WK3O3F3 in R3, rhombohedral, Cl_O center, 1-in-9 replacement / PBEsol / calculated widest gap near the Fermi level: 3.593 eV / calculated gap between filled and empty levels: 0.799 eV [expt.: undoped WK3O3F3 (monoclinic, Cm): band gap 4.3 eV (298 K, minimum energy of interband transitions)]
HfCuInSe3 in Cmcm, orthorhombic, In_Cu^{0} center, 36-atom host supercell / PBEsol / calculated widest gap near the Fermi level: 0.379 eV / calculated gap between filled and empty levels: 0.000 eV
ZnBeTe2 in Cm, monoclinic, Va_Te^{0} center (site 3 of 4), 32-atom host supercell / DD-RSH-CAM / calculated widest gap near the Fermi level: 2.518 eV / calculated gap between filled and empty levels: 2.518 eV
VAg3Se4 in Pmn21, orthorhombic, Mo_V center, 1-in-4 replacement / HSE06 (remark: doubtful) / calculated widest gap near the Fermi level: 0.499 eV
TiSi3O8 in P3, trigonal / HISS / calculated widest gap near the Fermi level: 7.023 eV / calculated gap between filled and empty levels: 7.023 eV
Ga2B3N5 in Cm, neutral Ga vacancy (site 2 of 2), 30-atom cell / optB86b-vdW (remark: doubtful: the moment doesn't fit the electron count, so bands are partly filled on this k-mesh) / calculated widest gap near the Fermi level: 3.195 eV / calculated gap between filled and empty levels: 0.000 eV
AlInS3 in P63/mmc, hexagonal, Va_In^{0} center, 30-atom host supercell / LDA / calculated widest gap near the Fermi level: 1.042 eV / calculated gap between filled and empty levels: 0.000 eV
IrCa4O6 in R-3c, rhombohedral / r2SCAN+D3(BJ)-ATM / calculated widest gap near the Fermi level: 2.829 eV / calculated gap between filled and empty levels: 0.000 eV
MgZn2Se2Te in P21, neutral H interstitial, 24-atom cell / r²SCAN (remark: doubtful: the moment doesn't fit the electron count, so bands are partly filled on this k-mesh) / calculated widest gap near the Fermi level: 2.056 eV / calculated gap between filled and empty levels: 0.000 eV
AsOF in Pna21, orthorhombic / GW (G₀W₀@r2SCAN) / calculated widest gap near the Fermi level: 6.627 eV / calculated gap between filled and empty levels: 6.627 eV
Co3Se4O10Cl2 in C2/m, monoclinic, Ga_Co center (site 1 of 2), 1-in-6 replacement / r²SCAN (remark: doubtful) / calculated widest gap near the Fermi level: 1.043 eV
SnAuSbTe3 in P21/m, monoclinic, Cl_Te center (next to 3 Au, 1 Sb and 2 Sn), 1-in-12 replacement / HSE06 / calculated widest gap near the Fermi level: 0.573 eV / calculated gap between filled and empty levels: 0.000 eV
strontium orthostannate (Sr2SnO4) in Cmce, orthorhombic, P_Sn center, 25% P-doped / HLE17 / calculated widest gap near the Fermi level: 2.705 eV / calculated gap between filled and empty levels: 0.000 eV [expt.: undoped Sr2SnO4 (Cmce): optical gap 4.6 eV (roughly, at an unstated temperature, by optical absorption)]
Al3Ga4InSb8 in Cm, monoclinic, Se_Sb center (site 2 of 8), 1-in-24 replacement / HSE06 / calculated widest gap near the Fermi level: 0.675 eV / calculated gap between filled and empty levels: 0.000 eV
Ag2MnI4 in P-42m / rVV10 / calculated widest gap near the Fermi level: 1.429 eV / calculated gap between filled and empty levels: 1.429 eV
GaCd2CuTe4 in I-42m, tetragonal / r²SCAN / calculated widest gap near the Fermi level: 0.764 eV / calculated gap between filled and empty levels: 0.764 eV
AgNa2SbCl6 in R3, rhombohedral / mBEEF / calculated widest gap near the Fermi level: 2.724 eV / calculated gap between filled and empty levels: 2.724 eV
NiWO4 in P2/c, Ce substituting for W, 1 in 4 / r²SCAN (remark: not the ground state) / calculated widest gap near the Fermi level: 0.365 eV / calculated gap between filled and empty levels: 0.000 eV [expt.: undoped NiWO4 (monoclinic wolframite, P2/c): band gap 3.0 eV (powder, 300 K, optical absorption)]
AlGa3N3P in R3m, rhombohedral / AM05 / calculated widest gap near the Fermi level: 0.203 eV / calculated gap between filled and empty levels: 0.203 eV
In5NAs4 in I-4, tetragonal, Va_In^{0} center (next to 1 N), 30-atom host supercell / HSE06 / calculated widest gap near the Fermi level: 0.224 eV / calculated gap between filled and empty levels: 0.000 eV
Rb2PdI2Br4 in I4/mmm / MS1 / calculated widest gap near the Fermi level: 0.828 eV / calculated gap between filled and empty levels: 0.828 eV
ZrSe2Br2 in C2/m, monoclinic / rVV10 / calculated widest gap near the Fermi level: 0.918 eV / calculated gap between filled and empty levels: 0.918 eV
reidite (zirconium orthosilicate) in I41/a, tetragonal, Au_Zr center, 1-in-8 replacement / HSE06 / calculated widest gap near the Fermi level: 3.039 eV / calculated gap between filled and empty levels: 1.446 eV / net spin moment of the cell: 1 μB / largest spin moment on one atom: 0.414 μB [expt.: undoped ZrSiO4 (amorphous): band gap 6.0 eV]
ZnCaSbH in R3m, rhombohedral / MS2 / calculated widest gap near the Fermi level: 0.369 eV / calculated gap between filled and empty levels: 0.369 eV